Simulation summary

When tetragonal Al5As4Sb [I-4] (-0.8% uniaxial strain along [001]) is calculated with SCAN, the calculated bandgap is 1.58 eV.
We ran PBEsol on monoclinic Pb5Se7 [C2/m] (remark: without LO-TO splitting) and found that its highest-frequency Γ mode without LO–TO splitting is 149 cm⁻¹.
We ran HSE06 on beta-Cu2HgI4 and found that its volume per atom is 34.4 Å³/atom. Experimentally, Cu2HgI4 (I-42m) has a volume of 32.45 Å³/atom (diffraction).
When rhombohedral Zr2Ir3Cd2 [R-3m] (+2.4% uniaxial strain along [1-100], other dimensions held) is calculated with PET-OMat-S (machine-learned potential), the lowest Γ-point phonon frequency excluding acoustic modes (imaginary reported as negative) is 59.96 cm⁻¹.
We ran N12 on Hf2MoN [Immm] and found that its density of electronic states g(E) within roughly 0.2 eV on either side of the Fermi level is 0.659 states/eV per atom and its average Fermi velocity is 3.004 10⁵ m/s.
When triclinic Ba4Ca4Ga3Sn [P1] is calculated with r2SCAN, the density of electronic states g(E) within roughly 0.4 eV on either side of the Fermi level is 0.691 states/eV per atom, the highest Γ-point phonon frequency of the simulation cell is 173.8 cm⁻¹ and the ΔH_mix relative to BaCaGa (C2/m) and BaCaSn (C2/m) is -1.688 meV/atom.
When tetragonal Al2BSb3 [I-4m2] is calculated with r2SCAN, the Voigt–Reuss–Hill shear modulus is 39.50 GPa, the E_Hill is 98.62 GPa, the second-order elastic constant C11 is 121.1 GPa, the second-order elastic constant C12 is 24.32 GPa and the second-order elastic constant C13 is 45.26 GPa.
When tetragonal Mg2Sc2Co [I4/mmm] is calculated with HSE06, the density of electronic states g(E) within roughly 0.4 eV on either side of the Fermi level is 0.288 states/eV per atom, the DOS spin polarization near EF is 35.57 % and the largest on-site spin moment is 1.755 μB.
We ran MACE-MPA-0 (machine-learned potential) on D022 TaAl3 (+1% biaxial strain in the (001) plane) and found that its lowest Γ-point phonon frequency excluding acoustic modes (imaginary reported as negative) is 170.4 cm⁻¹.
When trigonal BaCoAsO6 [P312] is calculated with r2SCAN+rVV10, the reciprocal of the direction-averaged inverse hole effective mass is 1.633 mₑ and the largest on-site spin moment is 1.334 μB.
When AlHf4N4 [I4/m] (on the lattice of ScHf4N4) is calculated with HSE06, the density of electronic states g(E) within roughly 0.2 eV on either side of the Fermi level is 0.238 states/eV per atom.
When orthorhombic Ta2WCB2 [Amm2] is calculated with RPA@r2SCAN, the E_form is 0.04 eV/atom.
When tetragonal Mg3Pt2In [P4/mmm] is calculated with r2SCAN, the density of electronic states g(E) within roughly 0.2 eV on either side of the Fermi level is 0.256 states/eV per atom.
We ran r2SCAN on monoclinic InGa2BSb4 [Pm] (+2% biaxial strain in the (001) plane) and found that its volume per atom is 28.3 Å³/atom.
We ran HSE12s on tetragonal FeCd2Ag [P4/mmm] (+3% biaxial strain in the (001) plane) (remark: doubtful) and found that its volume per atom is 19.2 Å³/atom.
When trigonal BaMgLi2V2O8 [P-3] is calculated with SCAN+rVV10, the volume per atom is 11.9 Å³/atom.